1. Na2TaNbO6 (Imm2): r2SCAN average volume per atom 12.4 Å³/atom
2. wurtzite zinc telluride (P63mc), +3% isotropic strain within the (11-20) plane: CHGNet 0.3.0 (machine-learned potential) average volume per atom 30.3 Å³/atom; vs observed: unstrained ZnTe (P63mc): volume 27.59 Å³/atom (diffraction)
3. tetragonal ordered GaP0.5As0.5 (P-4m2): GFN1-xTB (tight binding) average volume per atom 23.2 Å³/atom
4. Hf3Fe (Cmcm): MACE-MPA-0 (machine-learned potential) average volume per atom 19.1 Å³/atom
5. tetragonal BaAg2As2 (I4/mmm): PET-MAD-S 1.6 (machine-learned potential) average volume per atom 23.5 Å³/atom; vs observed: volume 23.02 Å³/atom (295 K, diffraction)
6. tetragonal SrCdCr2O8 (I-4m2): LAK average volume per atom 14.6 Å³/atom
7. 1T-platinum disulfide: r2SCAN+D3(BJ) average volume per atom 18.5 Å³/atom; vs observed: volume 18.26 Å³/atom (diffraction)
8. orthorhombic Hf4Zr2FeAs2 (Amm2), -3% uniaxial deformation along [010]: HSE12 average volume per atom 18.6 Å³/atom
9. cubic TiRhPdGa (F-43m): PBEsol average volume per atom 14.3 Å³/atom
10. rhombohedral Ca4Ag3Ge (R-3m), -1.6% uniaxial deformation along [11-20]: SevenNet-l3i5 (machine-learned potential) average volume per atom 25.2 Å³/atom
11. sigma-Ta2Al (P42/mnm): PBEsol average volume per atom 16.7 Å³/atom
12. monoclinic Na6H4ClF (C2/m): PBEsol average volume per atom 15.2 Å³/atom
13. Cu2AlBS4 (Fmm2): SevenNet-0 (machine-learned potential) average volume per atom 16.3 Å³/atom
14. rhombohedral ordered MgAl1.5Ga0.5O4 (R-3m): PBEsol average volume per atom 9.7 Å³/atom
15. hexagonal Hf3PdCoAgAl3 (P-6): r2SCAN average volume per atom 16.8 Å³/atom
16. triclinic C8H6N2O2Se4 (P-1), pressurized to 1.5 GPa: HSE06+D3(BJ) average volume per atom 11.8 Å³/atom